First-principles data

Task: estimate the HSE06+D3 result for C<sub>6</sub>H<sub>9</sub>N<sub>3</sub>S<sub>2</sub> (P2<sub>1</sub>).
Answer: lattice parameter along the a axis 6.046 Å, length of lattice vector b 7.695 Å, c lattice constant 10.21 Å, density 1.310 g/cc, ⟨d<sub>NN</sub>⟩ 1.176 Å and angle between the a and c axes of the conventional cell 88.83 deg

Task: estimate the HSE06 result for O<sub>9</sub>PbSn<sub>2</sub>Sr<sub>3</sub> (P-3m1) (at 16 GPa).
Answer: lattice parameter along the a axis 5.647 Å, c lattice constant 6.928 Å, density 7.389 g/cc, ⟨d<sub>NN</sub>⟩ 2.148 Å, min. O–1NN distance 1.973 Å and longest O bond length in the first coordination shell 2.044 Å

Task: estimate the r2SCAN result for C<sub>4</sub>GeSi<sub>4</sub>Sn (Cm) (ε<sub>biax</sub> = -2.4% in the (010) plane).
Answer: lattice parameter along the a axis 16.96 Å, length of lattice vector b 3.317 Å, c lattice constant 4.671 Å, density 4.613 g/cc, ⟨d<sub>NN</sub>⟩ 1.934 Å and min. Ge–1NN distance 2.251 Å

Task: estimate the r2SCAN result for Al<sub>2</sub>C<sub>2</sub>FeV<sub>3</sub> (P3m1) (ε<sub>biax</sub> = -2% in the (0001) plane).
Answer: lattice parameter along the a axis 2.832 Å, c lattice constant 12.97 Å, density 5.283 g/cc, ⟨d<sub>NN</sub>⟩ 2.147 Å, min. C–1NN distance 1.947 Å and longest C bond length in the first coordination shell 2.000 Å

Task: estimate the r2SCAN result for Al<sub>4</sub>AsN<sub>2</sub>Sb (Pmm2) (remark: doubtful: the k-mesh, or the interpolation on it, may be too coarse).
Answer: lattice parameter along the a axis 3.337 Å, density 4.196 g/cc, ⟨d<sub>NN</sub>⟩ 2.088 Å, min. Sb–1NN distance 2.601 Å and longest Sb bond length in the first coordination shell 2.734 Å

Task: estimate the HSE06+D3 result for In4Te2SeS (R3m) (+0.75% biaxial strain in the (0001) plane).
Answer: lattice parameter along the a axis 4.173 Å, c lattice constant 51.59 Å, density 5.285 g/cc, ⟨d<sub>NN</sub>⟩ 2.717 Å, min. In–1NN distance 2.595 Å and longest In bond length in the first coordination shell 2.808 Å

Task: estimate the PBEsol result for Mn<sub>3</sub>P<sub>4</sub> (Immm).
Answer: lattice parameter along the a axis 2.728 Å, length of lattice vector b 3.621 Å, c lattice constant 17.54 Å, density 5.532 g/cc and ⟨d<sub>NN</sub>⟩ 2.362 Å

Task: estimate the r2SCAN result for Ga<sub>4</sub>ScV<sub>2</sub> (I4/mmm).
Answer: lattice parameter along the a axis 6.448 Å, c lattice constant 5.152 Å, density 6.601 g/cc and ⟨d<sub>NN</sub>⟩ 2.596 Å
As measured, Ga4ScV2 (I4/mmm) has a = 6.432, c = 5.216 Å (experimental value quoted from Grin et al.).

Task: estimate the PBEsol result for AlCo<sub>3</sub>Ti<sub>2</sub> (P4/mmm) (ε<sub>biax</sub> = -0.75% in the (001) plane).
Answer: lattice parameter along the a axis 2.884 Å, c lattice constant 8.781 Å, density 6.810 g/cc, ⟨d<sub>NN</sub>⟩ 2.499 Å, min. Al–1NN distance 2.501 Å and longest Al bond length in the first coordination shell 2.501 Å

Task: estimate the PBEsol result for Ag<sub>2</sub>Bi<sub>2</sub>NaRb<sub>3</sub> (Pm).
Answer: lattice parameter along the a axis 6.579 Å, length of lattice vector b 6.253 Å, c lattice constant 7.140 Å, density 5.319 g/cc, ⟨d<sub>NN</sub>⟩ 3.188 Å and angle between the a and c axes of the conventional cell 103.9 deg

Task: estimate the r2SCAN result for KO<sub>6</sub>PbTa<sub>2</sub> (Fm-3m).
Answer: lattice parameter along the a axis 8.051 Å, density 8.963 g/cc, ⟨d<sub>NN</sub>⟩ 2.179 Å, min. Pb–1NN distance 2.846 Å and longest Pb bond length in the first coordination shell 2.846 Å

Q: What does r²SCAN+D3(BJ) give for C6H12AgN2O8 (P-1) (at 4 GPa)?
A: The lattice parameter along the a axis is 4.463 Å, the length of lattice vector b is 6.079 Å, the c lattice constant is 8.923 Å, the density is 2.542 g/cc, the ⟨d<sub>NN</sub>⟩ is 1.157 Å and the min. H–1NN distance is 0.978 Å.